Calculated properties

RhPdAs (No. 129) by LDA → D(E) averaged from about 0.2 eV below to about 0.2 eV above E$_{F}$ 0.144 states/eV per atom
Ta2WVS8 (Imm2) by LDA → D(E) averaged from about 0.4 eV below to about 0.4 eV above E$_{F}$ 0.563 states/eV per atom
Fe3Sn2 (R-3m), at 3 GPa by r²SCAN → net spin moment 1.4 Bohr magnetons per atom [measured: Fe3Sn2 (R-3m) at ambient pressure: net moment 1.18 μB/atom (roughly, at 5 K)]
Ga$_{3}$AlAsBi$_{3}$ (No. 25) by PBEsol → D(E) averaged from about 0.2 eV below to about 0.2 eV above E$_{F}$ 0.069 states/eV per atom, Voigt–Reuss–Hill shear modulus 23.87 GPa, modulus of elasticity (Hill average) 61.30 GPa, ν$_{VRH}$ 0.284, longitudinal wave velocity of the polycrystalline aggregate 3.452 km/s, speed of sound (shear waves, polycrystal) 1.895 km/s
BaIn$_{2}$B$_{2}$O$_{7}$ (No. 63) by r²SCAN → theoretical direct gap E$_{g}$,dir 3.522 eV
TaV$_{6}$ (No. 139) by PBEsol (remark: without LO-TO splitting) → ω$_{max}$(Γ) 275 cm⁻¹
Ca$_{3}$Fe$_{2}$O$_{5}$Br$_{2}$ (No. 139), with the lattice vectors of Ca$_{3}$Fe$_{2}$O$_{5}$Cl$_{2}$ by r²SCAN → D(E) averaged from about 0.4 eV below to about 0.4 eV above E$_{F}$ 0.190 states/eV per atom, spin polarisation near the Fermi level -46.43 %, maximum spin magnetic moment on a single atom 3.907 μ_B
Al7NSb6 (I-4m2) by CAM-B3LYP (remark: doubtful: the k-mesh, or the interpolation on it, may be too coarse) → theoretical band gap 5.3 eV
C$_{6}$H$_{10}$O$_{6}$ (No. 5), pressure: 6 GPa by r2SCAN+D3(BJ) → volume 7 Å3/atom [measured: C6H10O6 (C2) at ambient pressure: volume 9.23 Å³/atom (296 K, diffraction)]
TiPt$_{3}$Cu$_{2}$ (No. 65) by BEEF-vdW → D(E) averaged from about 0.2 eV below to about 0.2 eV above E$_{F}$ 0.406 states/eV per atom
calcium nitride chloride (No. 166) by vdW-DF2 (remark: without LO-TO splitting) → ω$_{max}$(Γ) 423 cm⁻¹
ScNiO$_{3}$ (No. 167) by HSE06 → D(E) averaged from about 0.2 eV below to about 0.2 eV above E$_{F}$ 0.085 states/eV per atom, spin polarisation near the Fermi level 100 %, maximum spin magnetic moment on a single atom 1.128 μ_B
SrPtGe3 (I4mm), -4.5% biaxial strain in the (001) plane by r²SCAN → D(E) averaged from about 0.2 eV below to about 0.2 eV above E$_{F}$ 0.243 states/eV per atom, E$_{strained}$ − E$_{unstrained}$ 36.09 meV/atom, average in-plane stress (tensile positive) -6.762 GPa
CoPt2Ni9 (P4/mmm), -1.6% uniaxial strain along [100] by PBEsol → net spin moment 0.7 Bohr magnetons per atom
Rb$_{2}$KI$_{3}$Br$_{6}$ (No. 12) by mBEEF → theoretical band gap 2.4 eV
C$_{6}$HF$_{5}$O (No. 9), -3% [100] uniaxial strain, lateral dimensions fixed by r2SCAN+D3(BJ)-ATM → effective mass of electrons 0.64 m_e
Mg$_{5}$ZnSe$_{3}$Te$_{3}$ (No. 156), -1.5% biaxial strain parallel to (11$\bar{2}$0) by BLYP → hole effective mass m$_{h}$* harmonically averaged over directions 0.377 m_e, E$_{strained}$ − E$_{unstrained}$ 2.754 meV/atom, average in-plane stress (tensile positive) -0.934 GPa
ordered Hf$_{0.5}$Ti$_{0.5}$Ag$_{5}$ (No. 139) by AM05 → theoretical band gap 0.0 eV
MgCdRh8Zn4Si2 (I4/mmm) by r2SCAN+D3(BJ)-ATM+SOC → E$_{form}$ -0.6 eV/atom
Sn4Pb (P-3m1) by PBEsol → D(E) averaged from about 0.2 eV below to about 0.2 eV above E$_{F}$ 0.523 states/eV per atom
Sc2TiSbO6 (R3) by r²SCAN → density 4.768 g/cm³, ⟨d$_{NN}$⟩ 2.032 Å, a 5.447 Å, lattice parameter c 14.46 Å, average distance from the Sb site to its 3 nearest neighbors 2.201 Å
TiWNi$_{2}$Si$_{2}$ (No. 11) by MS0 → reflectance R at λ = 589 nm 51.38 %, n(589 nm) 3.608, k (589 nm) 2.907, n(193 nm) 1.994, k (193 nm) 2.018
Hg$_{3}$S$_{2}$Se (No. 186) by PET-OMat-S (machine-learned potential) → bulk modulus K 45 GPa
O (Cmcm), started as P-1 by rVV10 → bulk modulus K 17 GPa [measured: O2 (solid): bulk modulus 3.6 GPa (7 K)]
Ba2PdSe (R-3m) by PBEsol → volume 34 Å3/atom
CaNi$_{2}$As$_{2}$ (No. 129) by PBEsol → reflectance R at λ = 589 nm 45.27 %, n(589 nm) 1.862, n(193 nm) 2.289, k (193 nm) 2.125
Tl$_{3}$GaAlSb$_{5}$ (No. 44), +1.6% (010) biaxial strain, out-of-plane dimension fixed by BLYP → D(E) averaged from about 0.2 eV below to about 0.2 eV above E$_{F}$ 0.080 states/eV per atom
nickel molybdate (No. 63), up-down-up-down spin configuration by rVV10+U → net spin moment 0.0 Bohr magnetons per atom
C12H12Cl4AuN2 (P-1) by HSE06+D3(BJ) → D(E) averaged from about 0.4 eV below to about 0.4 eV above E$_{F}$ 0.088 states/eV per atom
Fe$_{2}$Co$_{3}$Ga (No. 65) by r2SCAN-L → D(E) averaged from about 0.2 eV below to about 0.2 eV above E$_{F}$ 0.311 states/eV per atom, spin polarisation near the Fermi level 15.99 %, maximum spin magnetic moment on a single atom 2.841 μ_B
HfCo$_{2}$Al$_{5}$ (No. 139) by PET-OMat-S (machine-learned potential) → Voigt–Reuss–Hill shear modulus 93.89 GPa, modulus of elasticity (Hill average) 225.7 GPa, C$_{11}$ 248.4 GPa, C$_{12}$ 65.07 GPa, C$_{13}$ 68.79 GPa, C$_{33}$ 234.3 GPa
tetradymite-type Sb$_{2}$SeTe$_{2}$, -3% (11$\bar{2}$0) biaxial strain, out-of-plane dimension fixed by rev-vdW-DF2 → E$_{strained}$ − E$_{unstrained}$ 16.79 meV/atom, average in-plane stress (tensile positive) -3.196 GPa